Computed values

| Formula | Symmetry | System | Method | Result | experimental value |
|---|---|---|---|---|---|
| K₄AgF₅ | Immm | - | HSE06 hybrid DFT | magnetization M 0.00 Bohr magnetons per atom | - |
| SrMg(CO₃)₂ | R-3c | - | r2SCAN meta-GGA | E_form -2.33 eV per atom | - |
| ScOs2C2 | P-3m1 | no spin | r2SCAN meta-GGA | bulk modulus 231 GPa | - |
| RuSi4P4 | P1 | - | HSE06 hybrid DFT | calculated band gap 2.24 eV | optical gap = 1.9 eV (at an unstated temperature, by diffuse reflectance) |
| UVB₄ | Cmmm | - | DFT (PBE) | largest local moment 0.60 Bohr magnetons; net magnetization 0.13 T; magnitude of the spin polarization at the Fermi level 31 %; energy by which FM order is favored over the best competing order 0.0 meV per magnetic atom | - |
| K₃SI | Pm-3m | - | r2SCAN+rVV10 | ρ_calc 2.19 g/cm3; energy above the convex hull of competing phases 98 meV per atom; crystal binding energy relative to isolated atoms 2.80 eV per atom | - |
| GdScB4C4 | P4/m | - | r2SCAN meta-GGA | bulk modulus 184 GPa | - |
| Lu₂Cu₂In | P4/mbm | - | r2SCAN meta-GGA | average volume per atom 19.7 Å³/atom | - |
| RbInSn₂ | P2₁2₁2₁ | - | HSE06 hybrid DFT | calculated band gap 0.61 eV | - |
| NiCu₂ | Immm | - | r2SCAN meta-GGA | E_form 0.04 eV per atom | - |
| LiCo₂FeS₄ | C2 | - | r2SCANh | largest local moment 3.63 Bohr magnetons; net magnetization 0.00 T | - |
| stannite Ag₂ZnSnTe₄ | - | - | r2SCAN+rVV10 | ρ_calc 5.98 g/cm3; energy above the convex hull of competing phases 37 meV per atom; crystal binding energy relative to isolated atoms 2.90 eV per atom | - |
| Mg₄Au₅Sn₄ | P-43m | - | DFT (PBE) | ρ_calc 8.93 g/cm3; energy above the convex hull of competing phases 45 meV per atom; crystal binding energy relative to isolated atoms 3.00 eV per atom; density of states at the Fermi level 0.37 per eV per atom | - |
| Cs₂RbCrO₄ | P2₁ | - | r2SCAN meta-GGA | calculated band gap 0.43 eV | - |
| LuCu₂BS₄ | I-42m | - | HSEsol | calculated band gap 0.75 eV | - |
| rock-salt YSb | - | - | DFT (PBE) | ρ_calc 5.86 g/cm3; energy above the convex hull of competing phases -227 meV per atom; crystal binding energy relative to isolated atoms 4.62 eV per atom; density of states at the Fermi level 0.141 per eV per atom | density = 5.97 g/cm³ (298 K), cohesive energy = 911 kJ/mol (heats of formation) |
| TlVHBr₂ | C2 | - | r2SCAN+U+rVV10 | magnetization M 0.00 Bohr magnetons per atom | - |
| Y₃AsTe₂Cl₂ | Cmmm | - | r2SCAN meta-GGA | E_form -2.00 eV per atom | - |
| Ba2MgO3 | Immm | - | r2SCAN meta-GGA | shear elastic modulus 39 GPa; elastic modulus (E) 102 GPa | - |
| LiCrMo₂O₈ | C2/m | - | r2SCAN+U | average volume per atom 12.8 Å³/atom | - |
| RbTaF₆ | P4₂/mcm | - | r2SCAN meta-GGA | ρ_calc 4.28 g/cm3; energy above the convex hull of competing phases 10 meV per atom; crystal binding energy relative to isolated atoms 5.26 eV per atom | - |
| Li₄SrP₂ | R-3m | - | G0W0@r2SCAN, before the exciton | calculated QP gap Eg (G₀W₀, no e–h interaction) 2.11 eV | - |
| LiOsWO6 | R3 | - | r2SCAN+rVV10 | E_form -1.86 eV per atom | - |
| CaAlSiO4F | C2/c | - | r2SCAN meta-GGA | E_form -3.44 eV per atom | formation enthalpy = -2728 kJ/mol (298.15 K, thermodynamic retrieval using the calorimetric entropy) |
| Heusler TiMnCo₂ | Fm-3m | - | r2SCAN meta-GGA | average volume per atom 12.5 Å³/atom | - |
| CuZn₂GaTe₄ | I-42m | - | r2SCAN+rVV10 | E_form -0.42 eV per atom | - |
| CoMn₂ReO₆ | P1 | - | r2SCAN+U | average volume per atom 11.0 Å³/atom | - |
| NbN | P-6m2 | - | r2SCAN meta-GGA | E_form -1.21 eV per atom | NbN (phase not stated): formation enthalpy = -59 kcal/mol (298 K) |
| ScP₂ | P2₁/c | compare: mixture | RPBE against the same mixture | E_RPBE(compound) − E_RPBE(competing-phase mixture) 85 meV per atom | - |
| C₈H₈S₃ | P1 | - | r2SCAN+D4 | E_form 0.02 eV per atom | - |
| KNaS₂O₇ | P1 | - | r2SCAN meta-GGA | E_form -1.75 eV per atom | - |
| CsLiWO₄ | F-43m | - | DFT (PBE) | ρ_calc 4.11 g/cm3; energy above the convex hull of competing phases -48 meV per atom; crystal binding energy relative to isolated atoms 5.61 eV per atom | - |